Computed values

* zinc-blende InAs (space group F-43m), +1.5% uniaxial strain along [111]: AM05 computed bandgap energy 0.00 eV; vs expt.: unstrained InAs (zinc blende, F-43m): band gap = 0.42 eV
* hafnium zirconium aluminum nitride (Hf₃Zr₃Al₂N₂) (space group Amm2, orthorhombic), +3.6% biaxial strain in (100), no Poisson relaxation: DFT-PBEsol computed bandgap energy 0.00 eV